PBE0@PBE predicts that HfY2O5 in Cmcm (under biaxial strain of +2.4% in the (001) plane) has a theoretical E_g^dir of 6.512 eV.

When CdO (Fm-3m) is measured, the smallest direct gap is 2.26 eV (polycrystal, optical, degenerate n-type, annealed at 900 C, Burstein-shifted, photocurrent spectroscopy). M05 gives CdO in F-43m a theoretical E_g^dir of 2.210 eV.

HSE06+D3 predicts that W3Se3S2Te in Cm has a theoretical E_g^dir of 1.845 eV and a median energy of optical excitations of 5.124 eV.

r²SCAN predicts that Cd3CaSe2Te2 in P3m1 has a theoretical E_g^dir of 1.082 eV.

HSE12s predicts that Bi2AuCuBa4 in P4/mmm has a theoretical E_g^dir of 0.845 eV and a hole conductivity effective mass (directional harmonic mean) of 0.143 m₀.

HISS gives CO2-III in Cmce a theoretical E_g^dir of 9.778 eV.

HSE06+D3(BJ) gives C8H7SbTe2 in P21 a theoretical E_g^dir of 1.108 eV.

evGW0@PBEsol predicts that Y4Bi2Se9 in P-1 (on the lattice of Bi2Sb4Se9) has a theoretical E_g^dir of 2.583 eV.

rev-vdW-DF2 predicts that ordered Ga0.5Al0.5S in P-6m2 has a theoretical E_g^dir of 1.951 eV.

HSE06+D3(BJ) gives C4Te6 in P21/c a theoretical E_g^dir of 0.943 eV and a median energy of optical excitations of 2.917 eV.

PBE0 gives Si3As4 in P-43m (uniaxially strained by -4.5% along [111], zero transverse strain) a theoretical E_g^dir of 1.335 eV.

r2SCANh predicts that CuTeAsSe in R3m has a theoretical E_g^dir of 0.995 eV.

In the lab, unstrained ZnO (wurtzite, P63mc) shows a band gap of 3.2 eV. sX-LDA gives rock-salt ZnO in Fm-3m (-0.75% uniaxial strain along [001]) a theoretical E_g^dir of 3.803 eV.

As measured, RbGeCl3 (P21/m) has an optical gap of 3.9 eV (powder, UV-visible absorption edge). M05 predicts that RbGeCl3 in Pmn21 has a theoretical E_g^dir of 5.527 eV.

Measurements on HfO2 (phase not stated) find a smallest direct gap of 5.9 eV. GGA-PBEsol predicts that cubic HfO2 has a theoretical E_g^dir of 3.688 eV.

rev-vdW-DF2 gives SnAs4Se7 in P-3m1 (+2.4% uniaxial strain along [11-20]) (remark: doubtful: the gap is so narrow that the bands may be crossed or inverted) a theoretical E_g^dir of 0.026 eV.

GLLB-SC predicts that ScGe2SbTe5 in P3m1 has a theoretical E_g^dir of 0.796 eV.

HSE predicts that Sn3Pb4S7 in Imm2 has a theoretical E_g^dir of 0.215 eV.

HSE predicts that Pb3Sn2CdS6 in C2/m has a theoretical E_g^dir of 0.591 eV and a hole conductivity effective mass (directional harmonic mean) of 0.145 m₀.

Measurements on SiC (cubic, F-43m) find a smallest direct gap of 6.0 eV (300 K). r²SCAN gives 21R-SiC in R3m a theoretical E_g^dir of 3.385 eV.

Experimentally, unstrained SrTaNO2 (I4/mcm) has a band gap of 2.1 eV. GW (G0W0@PBEsol) predicts that SrTaNO2 in Ima2 (-1.5% biaxial strain in the (001) plane) has a theoretical E_g^dir of 1.832 eV.

r²SCAN gives Al3InSTe5 in Cm (in the InSb3STe5 lattice) a theoretical E_g^dir of 1.286 eV.

DD-RSH-CAM gives Pb2SiO4 in Pnma (pressure: 7.5 GPa) a theoretical E_g^dir of 4.825 eV.

GW (G0W0@r2SCAN) predicts that HfSeTe in I212121 has a theoretical E_g^dir of 2.893 eV and a median energy of optical excitations of 5.630 eV.

HSE predicts that LiCsTeBr4Cl2 in C2 has a theoretical E_g^dir of 3.488 eV.

r2SCAN+D3(BJ) gives InCu2BTe4 in I-4 a theoretical E_g^dir of 1.087 eV.

Measurements on unstrained In2S3 (β, I41/amd) find a smallest direct gap of 2.03 eV (300 K, optical). MS-B86bl gives corundum-type In2S3 (uniaxially strained by +1% along [11-20], zero transverse strain) a theoretical E_g^dir of 1.031 eV.

OFR2 predicts that NaNCO in R3m has a theoretical E_g^dir of 4.579 eV.

r2SCAN+rVV10 predicts that Sn3HfS3Se5 in P3m1 (-1% biaxial strain in the (0001) plane) has a theoretical E_g^dir of 1.315 eV.

When unstrained WMgO4 (P2/c) is measured, the band gap is 4.95 eV (77 K, excitation threshold of thermally stimulated luminescence). PBE0@PBE gives wolframite-type WMgO4 (uniaxially strained by +1.5% along [100]) a theoretical E_g^dir of 5.958 eV.

Experimentally, unstrained CuAg3S2 (jalpaite, I41/amd) has an optical gap of 1.05 eV (optical reflectance). mTASK predicts that CuAg3S2 in I41/a (under biaxial strain of -0.8% in the (001) plane) has a theoretical E_g^dir of 1.685 eV.

HSE06+D3 gives BrI in Cmcm a theoretical E_g^dir of 2.559 eV and a hole conductivity effective mass (directional harmonic mean) of 1.446 m₀.